First-principles data

CoP₃O₉ (#56) by HSE06 -> theoretical smallest direct gap 3.28 eV
α-strontium metatantalate by HSE06 -> theoretical smallest direct gap 4.86 eV, theoretical band gap including spin-orbit coupling 4.84 eV, theoretical SOC-corrected minimum direct gap 4.84 eV; vs expt.: band gap 4.4 eV (orthorhombic), band gap 4.4 eV (powder, diffuse-reflection absorption spectroscopy)
Rb3Mn2Br2Cl5 (I4/mmm) by HSE06 -> theoretical smallest direct gap 5.41 eV
K₂Mg₂Si₂O₇ (#162) by HSE06 -> theoretical smallest direct gap 7.08 eV, theoretical band gap including spin-orbit coupling 7.05 eV